ScAu4 (space group I4/m), +1.6% uniaxial strain along [110] by HSE06 (remark: without LO-TO splitting) → maximum zone-center phonon frequency (no LO-TO splitting) 218 cm⁻¹
NbPt2Cu (space group Pmmm), on the lattice of WPt2Cu by PET-OMat-S (machine-learned potential) (remark: without LO-TO splitting) → maximum zone-center phonon frequency (no LO-TO splitting) 230 cm⁻¹
Zn<sub>2</sub>Ag<sub>2</sub>MgSr (space group P-3m1) by r2SCAN (remark: without LO-TO splitting) → maximum zone-center phonon frequency (no LO-TO splitting) 211 cm⁻¹
C15 Cr<sub>2</sub>Nb (space group Fd-3m), +1.5% biaxial strain in the (001) plane, other dimensions held by HISS (remark: without LO-TO splitting) → maximum zone-center phonon frequency (no LO-TO splitting) 394 cm⁻¹
chalcopyrite copper gallium sulfide, +1.5% biaxial strain in the (001) plane, other dimensions held by PBEsol (remark: without LO-TO splitting) → maximum zone-center phonon frequency (no LO-TO splitting) 340 cm⁻¹ [measured: unstrained CuGaS2 (chalcopyrite, I-42d): highest zone-centre phonon = 372 cm⁻¹ (Raman spectroscopy)]
Sn<sub>2</sub>GeSi<sub>2</sub> (space group R-3m), -1.6% biaxial strain in the (0001) plane by r2SCAN (remark: without LO-TO splitting) → maximum zone-center phonon frequency (no LO-TO splitting) 417 cm⁻¹
Ag3AsS4 (space group I-42m) by PBEsol (remark: without LO-TO splitting) → maximum zone-center phonon frequency (no LO-TO splitting) 349 cm⁻¹
RbKI2O6 (space group Pm) by r2SCAN (remark: without LO-TO splitting) → maximum zone-center phonon frequency (no LO-TO splitting) 800 cm⁻¹
B<sub>3</sub>P<sub>2</sub>Sb (space group Imm2), at 2 GPa by r2SCAN (remark: without LO-TO splitting) → maximum zone-center phonon frequency (no LO-TO splitting) 804 cm⁻¹
CdK<sub>3</sub>H<sub>5</sub> (space group I4/mcm) by PBEsol (remark: without LO-TO splitting) → maximum zone-center phonon frequency (no LO-TO splitting) 1471 cm⁻¹
Hf<sub>2</sub>BiNaO<sub>6</sub> (space group Imm2), +2% uniaxial strain along [001], other dimensions held by HISS+SOC (remark: without LO-TO splitting) → maximum zone-center phonon frequency (no LO-TO splitting) 824 cm⁻¹
TlIn<sub>2</sub>Hf (space group I-4m2) by r2SCAN (remark: without LO-TO splitting) → maximum zone-center phonon frequency (no LO-TO splitting) 149 cm⁻¹
scandium(III) selenide (space group Pnma) by r2SCAN (remark: without LO-TO splitting) → maximum zone-center phonon frequency (no LO-TO splitting) 274 cm⁻¹
CdZn2Te3 (space group P3m1), at 1.5 GPa by HSE06 (remark: without LO-TO splitting) → maximum zone-center phonon frequency (no LO-TO splitting) 193 cm⁻¹
ZnAgSc<sub>2</sub> (space group Cmcm) by PBEsol (remark: without LO-TO splitting) → maximum zone-center phonon frequency (no LO-TO splitting) 226 cm⁻¹
CaCu<sub>2</sub>GeTe<sub>4</sub> (space group I-42m), -1.6% biaxial strain in the (100) plane by HSE06 (remark: without LO-TO splitting) → maximum zone-center phonon frequency (no LO-TO splitting) 239 cm⁻¹